DFT results

compound  symmetry  case  theory  remark  result  experimental value
Sn$_{2}$AuAg$_{3}$Pd$_{6}$  No. 8  -  DFT (PBEsol)  -  energy of formation -0.32 eV/atom  -
Bi$_{3}$Pd$_{2}$Fe$_{2}$Zr$_{4}$Sb  No. 5  fixed Zr$_{4}$Fe$_{2}$Ni$_{2}$Bi$_{3}$Sb cell  hybrid DFT (HSE06)  -  lowest optical phonon at the zone centre (negative if imaginary) 83.16 cm⁻¹  -
LaCa4Mg  P4/mmm  on the lattice of SrCa4Mg  DFT (PBEsol)  -  phonon-limited resistivity at 300 K 83.0 μΩ cm  -
Cu$_{3}$Rh$_{2}$  No. 166  (0001) in-plane biaxial strain of +1.5%, no out-of-plane cell relaxation  r2SCAN+SOC  -  theoretical band gap 0.00 eV  -
Cs$_{2}$Ge$_{2}$BrCl$_{5}$  No. 8  -  PET-MAD-S 1.6 (machine-learned potential)  -  energy of formation -1.45 eV/atom  -
chalcopyrite AgAlSe2  I-42d  -  DFT (PBEsol)  -  volume 24.1 Å³/atom  volume = 23.83 Å³/atom (diffraction)
Ag$_{5}$Fe$_{4}$  No. 139  -  MACE-MPA-0 (machine-learned potential)  without LO-TO splitting  top optical phonon 184 cm-1  -
Heusler AlNi$_{2}$Ta  -  (001) in-plane biaxial strain of +1%, no out-of-plane cell relaxation  hybrid DFT (HSE06)  -  density of states within about 0.2 eV of the Fermi level 0.370 states/eV per atom; mean Fermi velocity 5.275 10⁵ m/s; energy relative to the unstrained cell 3.504 meV/atom; mean in-plane stress, positive in tension 4.157 GPa  -
L12 SnPt$_{3}$  No. 221  (001) in-plane biaxial strain of +2%, no out-of-plane cell relaxation  hybrid DFT (HSE06)  -  lowest optical phonon at the zone centre (negative if imaginary) 77.52 cm⁻¹  -
Bi$_{2}$Be$_{2}$LiNa  No. 164  -  DFT (PBEsol)  doubtful: the gap is so narrow that the bands may be inverted  hole mass (harmonic mean over directions) 0.133 m_e  -
LiNO2  Imm2  -  DFT (PBEsol)  -  volume 10.1 Å³/atom  -
Ga5N4  R-3m  -  HSE06+D3(BJ)  -  density of states within about 0.2 eV of the Fermi level 0.041 states/eV per atom  -
Al$_{2}$CuPt$_{3}$  No. 156  fixed Ag$_{3}$CuAl$_{2}$ cell  WC  -  theoretical band gap 0.00 eV  -
NbW$_{2}$Ta$_{2}$  No. 107  -  DFT (r2SCAN)  -  density of states within about 0.2 eV of the Fermi level 0.855 states/eV per atom; Drude plasma energy (mean over directions) 7.186 eV; Drude plasma energy (in the basal plane) 7.625 eV; Drude plasma energy (along c) 6.216 eV; resistivity times mean free path, ρλ (mean over directions) 6.403 10⁻¹⁶ Ω m²; resistivity times mean free path, ρλ (in the basal plane) 5.621 10⁻¹⁶ Ω m²  -
BaLaZn4  P6/mmm  -  rev-vdW-DF2  -  volume 25.0 Å³/atom  -
Cu$_{2}$AgAu  No. 123  -  vdW-DF-cx  -  density of states within about 0.2 eV of the Fermi level 0.264 states/eV per atom; mean Fermi velocity 8.779 10⁵ m/s  -